Simulation summary

At the r²SCAN level, Al2Ti5N3 in #166 shows a volume of 12 Å³/atom.
At the r²SCAN+rVV10 level, YMnSi in P4/nmm (no spin) shows a volume of 18 Å³/atom.
According to r²SCAN+rVV10, Ta7NbW4 in Immm has a volume of 17 Å³/atom.
According to r²SCAN, kagome-staircase Ni3V2O8 has a volume of 11 Å³/atom. In experiments on it, the volume is 10.65 Å³/atom (diffraction).
According to HSE06+D3, CdGaSbTe in #160 has a volume of 30 Å³/atom.
At the r²SCAN+rVV10 level, MgCdTe2 in #115 shows a volume of 34 Å³/atom.
According to r²SCAN0, NaPO3 in #2 has a volume of 12 Å³/atom. Experiment gives NaPO3 (P21/c) a volume of 13.00 Å³/atom (diffraction).
At the r²SCAN level, Mn2CoRu in F-43m shows a volume of 13 Å³/atom.